DFT (PBE) run on Bi2 Cd1 Hf1 [R-3m] finished: volume per atom = 29.3 Å³/atom
CHGNet 0.3.0 (machine-learned potential) run on zirconium mononitride (ZrN) [P63/mmc], (0001) in-plane biaxial strain of -1.5% finished: volume per atom = 12.0 Å³/atom [observed: unstrained ZrN (Fm-3m): volume = 11.99 Å³/atom (diffraction)]